Calculated properties

DFT (LDA) run on tetragonal CrIrAu2 [#123] finished: net magnetic moment μ = 0.80 μ_B/atom
HSE06+D3 run on triclinic AgAuN4Te2 [#2], +1.5% uniaxial strain along [010] finished: lowest ω_opt(Γ) (< 0 if imaginary) = 32.13 1/cm
DFT (LDA) run on tetragonal Cu2HgTiS4 [#121] finished: enthalpy of formation = -0.70 eV atom⁻¹
DFT (r2SCAN) run on β-CuCNS [#186], +1.8% shear strain between [0001] and [1-100] finished: E(ε) − E(0) = 0.140 meV/atom, shear stress = 0.147 GPa
PET-OMAD-S+D3(BJ) (machine-learned potential) run on tetragonal ordered ZnSe0.8Te0.2 [#119], -1% biaxial strain in the (100) plane finished: E(ε) − E(0) = 1.643 meV/atom, average in-plane normal stress (+ tensile, − compressive) = -1.161 GPa
EAM (force field) run on Ta2Co [I4/mcm], -1% biaxial strain in the (001) plane finished: volume = 15.6 A^3/atom; vs lab value: unstrained Ta2Co (I4/mcm): volume 15.49 Å³/atom (diffraction)
DFT (r2SCAN) run on alpha-Ga2O3 [R-3c], -2.4% biaxial strain in the (10-10) plane finished: static dielectric constant ε0 = 13.3; vs lab value: Ga2O3 (alpha, corundum, R-3c): static permittivity 12.14 (film, in the basal plane, 300 K, infrared ellipsometry with LST relation)
MS-B86bl run on tetragonal Sr2OTe [#129] finished: volume = 28.3 A^3/atom
DFT (r2SCAN) run on rhombohedral In4AlN2As3 [#160], on the lattice of Ga4AlN2As3 finished: density of states N(E) averaged over approximately EF ± 0.2 eV = 0.093 states/eV per atom
hybrid DFT (HSE06) run on tetragonal MgAlNS [#123] finished: computed minimum direct band gap = 1.216 eV
SevenNet-0 (machine-learned potential) run on orthorhombic In3GaAl2Sb6 [#25] finished: polycrystalline shear modulus in the Voigt-Reuss-Hill approximation = 13.31 GPa, Young's modulus (Voigt–Reuss–Hill average) = 35.97 GPa, VRH Poisson's ratio = 0.351, calculated Vickers hardness (empirical relation) = 2.010 GPa, longitudinal wave velocity of the polycrystalline aggregate = 3.417 km s⁻¹, shear sound speed (polycrystalline) = 1.635 km s⁻¹
rev-vdW-DF2 run on tetragonal YSi2 (remark: without LO-TO splitting) finished: highest-frequency Γ mode without LO–TO splitting = 419 1/cm
PET-MAD-S 1.6 (machine-learned potential) run on tetragonal TiNb2 [#139] finished: volume = 17.9 A^3/atom
optB86b-vdW run on tetragonal LaRuNAs [#129] finished: density of states N(E) averaged over approximately EF ± 0.2 eV = 0.441 states/eV per atom
hybrid DFT (HSE06) run on tetragonal CuZnHgBSe4 [#82], on the lattice of CuZnHgBS4 finished: computed minimum direct band gap = 1.770 eV
rVV10 run on rhombohedral ThOHCl [#166] (remark: doubtful: two programs disagree under rVV10) finished: effective mass of electrons = 3.69 m0
DFT (r2SCAN) run on tetragonal ordered HfTe0.75Se0.25 [#107] (remark: doubtful: it includes the strain energy of another functional's geometry) finished: alloy formation enthalpy from the P4/nmm parent compounds HfTe and HfSe = 10.77 meV/atom
BLYP run on trigonal Sr2CoZnO2Se2 [#156], -1.5% uniaxial strain along [11-20] (remark: not the ground state) finished: net magnetic moment μ = 0.38 μ_B/atom
r2SCAN+SOC run on D03 Fe3Ge finished: density of states N(E) averaged over approximately EF ± 0.2 eV = 0.816 states/eV per atom, largest on-site spin moment = 2.670 μB, highest atom-resolved orbital moment mL in absolute value = 0.073 μB; vs lab value: Fe3Ge (Pm-3m): ordered moment 2.2 μB (for Fe, by magnetisation measurements)
HSEsol run on cubic SrCaCdGa [#216] finished: lowest ω_opt(Γ) (< 0 if imaginary) = 62.49 1/cm
hybrid DFT (HSE06) run on cubic Au4Ca4Bi3Sb [#215] finished: computed band gap Eg = 0.00 eV
DFT (LDA) run on beta-PbO, +0.5% biaxial strain in the (100) plane finished: lowest ω_opt(Γ) (< 0 if imaginary) = 56.65 1/cm
hybrid DFT (HSE06) run on Hf2CrIn [P4/mmm], +2.4% uniaxial strain along [100], other dimensions held (remark: doubtful: differences from other cells or methods may come from unequal k-meshes, smearings or other settings; without LO-TO splitting) finished: highest-frequency Γ mode without LO–TO splitting = 233 1/cm
DFT (r2SCAN) run on rhombohedral Ti3W2Si2C7 [#160] finished: volume = 12.2 A^3/atom
DFT-PBEsol run on trigonal Ga3Al2BAs6 [#156] finished: K0 = 76 GPa
DFT (LDA) run on tetragonal ordered Sr0.5Ca0.5Te3 [#81] finished: direction-averaged hole mass mh (harmonic mean) = 0.555 m0
DFT-PBEsol run on tetragonal Cs2ZnF4 [#139] finished: enthalpy of formation = -2.61 eV atom⁻¹
optB88-vdW run on TiNbVW [F-43m], +1.5% biaxial strain in the (001) plane, other dimensions held finished: density of states N(E) averaged over approximately EF ± 0.2 eV = 1.766 states/eV per atom, ⟨vF⟩ = 3.636 10⁵ m/s, E(ε) − E(0) = 9.865 meV/atom, average in-plane normal stress (+ tensile, − compressive) = 5.731 GPa
hybrid DFT (HSE06) run on monoclinic Rb2YScSe4 [#10] finished: mean interatomic distance between selenium and its 3 nearest neighbouring atoms = 2.820 Å
DFT (r2SCAN) run on trigonal In2NP [#156], at 1.5 GPa finished: volume = 20.0 A^3/atom
DFT (r2SCAN) run on monoclinic ordered In0.4Al0.6As0.8Sb0.2 [#8] finished: direction-averaged hole mass mh (harmonic mean) = 0.184 m0
PET-MAD-S 1.6 (machine-learned potential) run on monoclinic Ca2ZnAl6 [#12] finished: enthalpy of formation = -0.21 eV atom⁻¹